Q: What does r2SCAN+D3(BJ) give for a neutral S vacancy defect (site 3 of 3) in Mo4Se5S3 (space group Cm) (supercell size: 24 atoms)?
A: The mean outward relaxation of the nearest neighbours around the defect is -0.028 Å and the maximum atomic displacement in the host lattice is 0.075 Å.

Task: estimate the DFT-PBEsol result for Hf2SiGeO8 (space group Immm).
Answer: lattice parameter along the a axis 5.995 Å, lattice parameter b 6.417 Å, cell parameter along the c axis 6.549 Å, mass density 7.720 g/cm^3, mean nearest-neighbour distance 1.869 Å and mean Hf–neighbor distance (6 nearest neighbors) 2.052 Å

Q: What does DFT-PBEsol give for Sn4GeSi7 (space group Pm)?
A: The lattice parameter along the a axis is 7.131 Å, the lattice parameter b is 4.125 Å and the cell parameter along the c axis is 10.01 Å.

Q: What does PBE+D3(BJ) give for a two-dimensional crystal of VHfS4 (space group P2/m) (1 monolayer)?
A: The net magnetization is 0.17 μB/atom.

Q: What does PET-MAD-S 1.6 (machine-learned potential) give for GaAl3PSb3 (space group Amm2)?
A: The G_VRH is 30.63 GPa and the Hill Young's modulus EH is 77.85 GPa.

Q: What does BLYP give for the (010) surface of PtNiCu2 (space group Cm) (4.0 Å film) (remark: doubtful: it includes the strain energy of another functional's geometry)?
A: The γ_surf is 1.52 J/m².

Task: estimate the HSEsol result for the (100) surface of Pb2SSe (space group Pmn21) (8.6 Å film).
Answer: E_vac − E_VBM 4.94 eV

Q: What does DFT-PBE give for TiPdSi2 (space group Pmn21)?
A: The lattice parameter along the a axis is 3.922 Å, the lattice parameter b is 5.875 Å, the cell parameter along the c axis is 5.087 Å, the mass density is 5.964 g/cm^3, the mean nearest-neighbour distance is 2.553 Å and the separation of the closest pair of atoms is 2.531 Å.

Task: estimate the DFT (LDA) result for the (0001) surface of corundum-type In2O3 (space group R-3c) (7.3 Å film).
Answer: calculated lowest direct bandgap 1.759 eV
In the lab, bulk In2O3 (cubic, Ia-3) shows a band gap of 2.8 eV (direct).

Task: estimate the DFT-PBEsol result for a neutral N interstitial in bcc Mo (supercell size: 32 atoms).
Answer: density of states within about 0.4 eV of the Fermi energy 0.694 states/eV per atom

Q: What does PET-OMat-S (machine-learned potential) give for the (110) surface of CsCl-type CoFe (9.9 Å thick)?
A: The γ_surf is 2.31 J/m².

Q: What does AM05 give for a neutral Mn-on-Co antisite in MnCoF4 (space group Cmm2) (24-atom cell, from the pure elements) (remark: doubtful: it includes the strain energy of another functional's geometry)?
A: The energy of formation is -2.15 eV.

Q: What does DFT-PBEsol give for Cl substituting for Te in a sheet of TiSTe (on 1 of 12 sublattice sites) (remark: doubtful)?
A: The work function is 5.15 eV.

Task: estimate the DFT-PBE result for the (11-20) surface of GaInSb2 (space group P3m1) (6.8 Å thick).
Answer: mean nearest-neighbour distance 2.729 Å, film thickness measured between the outermost atomic centers 5.185 Å and separation of the closest pair of atoms 2.660 Å

Q: What does DFT-PBEsol give for Nb substituting for Ta in TaVWN3 (space group P-6) (x_Nb = 16.7%)?
A: The density of states within about 0.4 eV of the Fermi energy is 0.557 states/eV per atom.

Task: estimate the DFT-PBE result for Tl3SbS3 (space group R3m).
Answer: electron effective mass 0.37 m_e
Measurements on Tl3SbS3 (R3m) find an electron mass of 0.12 m_e (10 K, from exciton line shapes in wavelength-modulated reflection).